First-principles data

trigonal Sn$_{2}$SiGe$_{3}$ (P3m1, No. 156) by PET-OMat-S (machine-learned potential) (remark: without LO-TO splitting) -> highest optical phonon frequency at Γ 358 1/cm
orthorhombic SnSiO$_{4}$ (Cmmm, No. 65), (010) facet, 16.3 Å thin film by HSE06@PBE -> calculated energy band gap 3.06 eV
Ta2Si (I4/mcm), (101) surface, 7.9 Å film by PBEsol (remark: doubtful: it includes the strain energy of another functional's geometry) -> E$_{surf}$ 2.97 J/m^2
monoclinic Na$_{2}$PdF$_{4}$ (P2$_{1}$/c, No. 14) by vdW-DF-C09 -> volume per atom 13.8 Å3/atom
cubic diamond (C), (110) facet, 6.3 Å thick hydrogen-passivated film by PET-MAD-S 1.6 (machine-learned potential) -> surface formation energy with respect to the bulk and H$_{2}$ molecules -0.713 J/m^2
orthorhombic ZrTiSi$_{4}$ (Amm2, No. 38), neutral Si vacancy ($\mathrm{V_{Si}}$) (site 3 of 4), 30-atom supercell, elemental reference states by PBEsol -> defect formation enthalpy ΔH$_{f}$ 1.74 eV
hexagonal RhCo (P$\bar{6}$m2, No. 187), (11$\bar{2}$0) facet, 6.5 Å thin film by PBEsol -> E$_{surf}$ 2.75 J/m^2
monoclinic MgCd$_{4}$ZnSe$_{6}$ (Cm, No. 8), neutral Se vacancy ($\mathrm{V_{Se}}$) (site 5 of 6), 36-atom supercell, elemental reference states by SevenNet-l3i5 (machine-learned potential) -> defect formation enthalpy ΔH$_{f}$ 2.50 eV
Pb5S2Se2Te (R-3m), (11-20) surface, 6.5 Å film by PBE (remark: doubtful: it includes the strain energy of another functional's geometry) -> E$_{surf}$ 0.48 J/m^2
monoclinic Sc$_{2}$AlN$_{3}$ (C2/m, No. 12) by PBE -> directionally averaged hole effective mass (harmonic mean) 0.431 m_e
Cu2O (Pn-3m) by HSEsol -> calculated energy band gap 2.04 eV [experiment: band gap 2.1 eV (cuprite)]
hexagonal NbSiC$_{2}$ (P6$_{3}$mc, No. 186) by PET-OMAD-S (machine-learned potential) -> Voigt–Reuss–Hill shear modulus 76.50 GPa, VRH-averaged elastic modulus E 202.8 GPa, elastic constant C$_{11}$ 327.3 GPa, elastic constant C$_{12}$ 116.3 GPa, elastic constant C$_{13}$ 118.0 GPa, elastic constant C$_{33}$ 392.9 GPa
cubic MnS (Fm$\bar{3}$m, No. 225), (001) facet, 12.4 Å thin film by PBEsol (remark: not the ground state) -> average DOS within approximately ±0.2 eV of the Fermi level 0.610 states/eV per atom, spin polarization ratio near the Fermi energy -24.12 %, maximum local spin moment 3.970 μB
white tin (Sn) by LDA -> volume per atom 26.2 Å3/atom [experiment: volume 27.05 Å³/atom (diffraction)]
α-KHF2 (I4/mcm), (100) surface, 14.0 Å film by r²SCAN -> CBM depth below vacuum 0.85 eV
orthorhombic SnSe (Pnma, No. 62), two-dimensional crystal, 2 ML by LDA -> CBM depth below vacuum 3.91 eV [experiment: SnSe (orthorhombic (GeS-type, Pnma)): electron affinity 4.03 eV ((100) face, photoemission plus optical absorption)]
orthorhombic GaAl$_{2}$BN$_{4}$ (Aem2, No. 39), neutral Ga vacancy ($\mathrm{V_{Ga}}$), 32-atom supercell, elemental reference states by PBEsol+D3 (remark: doubtful: it includes the strain energy of another functional's geometry) -> defect formation enthalpy ΔH$_{f}$ 6.69 eV
monoclinic Ga$_{3}$AsP$_{2}$ (Cc, No. 9) by PBE -> volume per atom 21.7 Å3/atom
orthorhombic Na$_{2}$Au$_{3}$ (Immm, No. 71) by PBE+D3(BJ) (remark: doubtful: it includes the strain energy of another functional's geometry) -> formation energy per atom -0.21 eV atom⁻¹
ScYSi2O7 (C2), neutral Si vacancy, 33-atom cell by PBE -> calculated widest band gap in the vicinity of the Fermi level 4.008 eV, calculated energy of the lowest unoccupied state relative to the highest occupied state 0.000 eV
orthorhombic Pb$_{3}$CdS$_{4}$ (Pmmm, No. 47), Sb replacing Pb ($\mathrm{Sb_{Pb}}$) (site 2 of 2), 16.7% Sb substitution by PBE -> lattice parameter along the a axis 4.106 Å, b 5.910 Å, c lattice constant 8.299 Å, avg. dopant–NN distance (6 neighbors) 2.813 Å, relative variation of the volume per atom -1.465 %
ZrO2 (Pca21), (100) surface, 10.6 Å film by PBEsol (remark: doubtful: it includes the strain energy of another functional's geometry) -> E$_{surf}$ 1.47 J/m^2 [experiment: ZrO2 (monoclinic, P21/c): mean surface energy 1.9 J/m² (surface enthalpy, derived from calorimetric data)]
Hf$_{2}$Zr$_{3}$S$_{10}$, two-dimensional crystal by r²SCAN -> lattice parameter along the a axis 3.676 Å, b 31.82 Å, thickness between the outermost atoms 2.893 Å
Ta2As3P (Cm), (010) surface, 10.0 Å film by r²SCAN -> work function Φ 4.63 eV